Calculated properties

PW91 gives tetragonal Pb3Si2C (#119) a DOS within ~0.2 eV of E_F of 0.245 states/eV per atom.
DFT (PBE) gives Sr2TiNbO6 (P4/mmm) a mean atomic volume of 12.8 Å³ per atom.
DFT-LDA predicts that hexagonal Li8GeO6 (#185) (uniaxial strain ∥ [1-100]: +4.5%) has a mean atomic volume of 9.0 Å³ per atom. When unstrained Li8GeO6 (P63cm) is measured, the volume is 9.37 Å³/atom (diffraction).
PET-OMAD-S (machine-learned potential) gives trigonal niobium molybdenum nitride (NbMoN2) (#164) (pressure: 10 GPa) a mean atomic volume of 9.9 Å³ per atom.
rev-vdW-DF2 predicts that rhombohedral GeSb2Se2Te2 (#160) (ε_biax = +1.6% in the (0001) plane) has a mean atomic volume of 28.9 Å³ per atom.
DFT (PBEsol) gives Ti2PdAu (Pmm2) (+0.75% uniaxial strain along [001]) a cell parameter a of 2.755 Å, a unit-cell parameter b of 4.606 Å, a length of lattice vector c of 4.938 Å, a mass density of 10.58 g/cc, a mean nearest-neighbour distance of 2.754 Å and a d_min(Pd–first shell) of 2.753 Å.
PW91 gives monoclinic MnFe3 intermetallic (#10) (remark: doubtful: it includes the strain energy of another functional's geometry) a formation enthalpy of 0.09 eV/atom.
SevenNet-l3i5 (machine-learned potential) gives pyrite-type PtAs2 a formation enthalpy of -0.53 eV/atom. Experiment gives it a formation enthalpy of -175.7 kJ/mol (powder, 298 K, torsion effusion decomposition pressures).
r2SCAN meta-GGA predicts that monoclinic W3MoGeSi7 (#8) (ε_biax = +1.2% in the (001) plane) has a mean atomic volume of 13.9 Å³ per atom.
DFT (PBE) predicts that a nanosheet of SnMoSe2Te2 has a formation enthalpy of -0.15 eV/atom.
DFT (PBEsol) predicts that orthorhombic LaPt2GeSn (#25) (uniaxial strain ∥ [001]: -3%) has a mean atomic volume of 20.6 Å³ per atom.
MACE-MPA-0 (machine-learned potential) gives trigonal silver thallium selenide (AgTlSe2) (#156) a bulk modulus of 38 GPa.
RPBE gives trigonal yttrium aluminum nitride (YAl7N8) (#156) a calculated smallest valence-to-conduction band gap at the same k-point of 2.739 eV.
DFT (PBEsol) gives monoclinic Ge5Si7 (#8) a cell parameter a of 12.98 Å, a unit-cell parameter b of 3.919 Å, a length of lattice vector c of 11.07 Å, a mass density of 3.651 g/cc, a mean nearest-neighbour distance of 2.377 Å and a conventional-cell β of 115.3 deg.
DFT (PBEsol) predicts that TiTaNbN3 (Imm2) (+1.2% biaxial strain in the (010) plane) has a DOS within ~0.2 eV of E_F of 0.429 states/eV per atom, a strain-induced change in total energy of 6.515 meV/atom and a mean in-plane stress (negative in compression) of 8.461 GPa.
rev-vdW-DF2 gives monoclinic Pd2TeSe3 (#7) (ε_biax = -3% in the (001) plane) a cell parameter a of 6.181 Å, a unit-cell parameter b of 6.125 Å, a length of lattice vector c of 6.773 Å, a mass density of 7.478 g/cc, a mean nearest-neighbour distance of 2.528 Å and a d_min(Te–first shell) of 2.638 Å.
DFT (PBEsol) gives monoclinic cobalt palladium nickel germanide (CoPdNi2Ge4) (#6) (ε_biax = -2.4% in the (001) plane) a DOS within ~0.2 eV of E_F of 0.332 states/eV per atom, a strain-induced change in total energy of 12.14 meV/atom and a mean in-plane stress (negative in compression) of -5.964 GPa.
DFT (PBE) predicts that trigonal MnFeNi intermetallic (#156) (uniaxial strain ∥ [0001]: -0.75%) has a DOS within ~0.2 eV of E_F of 1.263 states/eV per atom, a Fermi velocity averaged over the Fermi surface of 2.813 10⁵ m/s, a strain-induced change in total energy of 1.023 meV/atom and a uniaxial tensile stress (negative in compression) of -4.276 GPa.
LDA (VWN) predicts that Sr2ZrSnO6 (I4/m) has a calculated band-gap energy of 4.04 eV.
GW (G0W0@PBE) predicts that tetragonal BSbO4 (#82) has a calculated band-gap energy of 4.93 eV.
WC predicts that HLuO2 (Pmn21) has a calculated band-gap energy of 4.33 eV.
DFT (PBEsol) gives monoclinic hafnium titanium vanadium oxide (HfTi2VO8) (#3) a magnetization M of 0.08 μ_B/atom.
PBE+D4 predicts that tetragonal aluminum gallium nitride (Al5Ga3N8) (#81) (ε_biax = -3.6% in the (100) plane) has a calculated smallest valence-to-conduction band gap at the same k-point of 3.221 eV.
PET-OMat-S (machine-learned potential) gives cubic aluminum indium nitride (Al3InN4) (#221) (uniaxial strain ∥ [110]: -2%) (remark: without LO-TO splitting) a highest Γ-point phonon frequency of 772 cm-1.
DFT (PBEsol) predicts that NiAs-type PtBi (#194) has a mean atomic volume of 23.4 Å³ per atom. In experiments on it, the volume is 22.13 Å³/atom (diffraction).
DFT (PBE) predicts that orthorhombic CSi3O8 (#65) has a formation enthalpy of -1.71 eV/atom.
PET-OMAD-S (machine-learned potential) gives orthorhombic tungsten hafnium sulfide (WHfS4) (#65) a formation enthalpy of -0.91 eV/atom.
GW (G0W0@PBE) predicts that tetragonal scandium aluminum nitride (ScAlN2) (#123) has a calculated band-gap energy of 1.76 eV.
DFT-LDA gives orthorhombic Li3PS2Se2 (#42) (remark: doubtful: it relaxed to a cell whose proportions differ from the given one's by over 8%) an electron effective mass m* of 0.56 m0.
DFT (PBE) gives InAlPSb (Pmm2) (+0.75% biaxial strain in the (010) plane) a mean atomic volume of 28.1 Å³ per atom.
rev-vdW-DF2 predicts that orthorhombic aluminum gallium nitride (Al3Ga5N8) (#25) has a mass density of 5.170 g/cc, a mean nearest-neighbour distance of 1.897 Å, a cell parameter a of 4.576 Å, a unit-cell parameter b of 6.626 Å, a length of lattice vector c of 5.738 Å and an average Ga-site bond length (3 nearest neighbors) of 1.933 Å.
HSE06@PBE predicts that rhombohedral ZnIn2SiO6 (#148) has a calculated smallest valence-to-conduction band gap at the same k-point of 3.210 eV.